Computed values

monoclinic ScBi2S4Br (C2/m, no. 12) by DFT (PBEsol) (remark: doubtful: it relaxed to a cell whose proportions differ from the given one's by over 8%) -> transverse speed of sound in a polycrystal 2.122 km/s, elastic Debye temperature 246.4 K
Mg4HgSe2Te3 (Imm2) by r2SCAN+rVV10 -> mean electron effective mass 0.18 m_e
orthorhombic silicon disulfide (Pna21, no. 33), -0.75% biaxial strain in the (001) plane by r2SCAN meta-GGA -> lowest optical phonon at the zone centre (negative if imaginary) 95.88 cm⁻¹
rhombohedral CsIBr6 (R-3m, no. 166), on the lattice of CsICl6 by DFT (PBEsol) (remark: doubtful) -> static dielectric constant 19.3
trigonal nickel diselenide (P-3m1, no. 164), -1.2% biaxial strain in the (0001) plane by mBEEF -> computed band gap 0.00 eV
Gd3CuO6 (P-1) by HSE06 hybrid DFT -> net magnetic moment 2.10 μB/atom
trigonal Ga5AlSb5As (P3m1, no. 156) by r2SCAN+rVV10 -> computed smallest direct gap 0.255 eV
tetragonal BeLi2Br4 (I-42m, no. 121) by DFT (PBEsol) -> volume 25.8 Å³/atom
cubic AlHfIr2 (Fm-3m, no. 225) by HSE06 hybrid DFT -> volume 15.6 Å³/atom
tetragonal lithium phosphate (I-42m, no. 121) by SevenNet-0 (machine-learned potential) (remark: without LO-TO splitting) -> highest zone-center phonon frequency 954 cm-1; vs experiment: Li3PO4 (Pnma): highest zone-centre phonon = 1153 cm⁻¹ (powder, infrared absorption)
tetragonal ScLaRu2Sn2 (P4mm, no. 99) by DFT (PBEsol) (remark: without LO-TO splitting) -> highest zone-center phonon frequency 223 cm-1
hexagonal SiGe (P63mc, no. 186), +0.5% biaxial strain in the (10-10) plane by r2SCAN meta-GGA -> computed smallest direct gap 0.965 eV